First-principles data

With r2SCAN+D3, we obtain for ZnB12O14(OH)10 (P21/c) an average volume per atom of 8.7 Å^3/atom. In experiments on it, the volume is 8.94 Å³/atom (296 K, diffraction).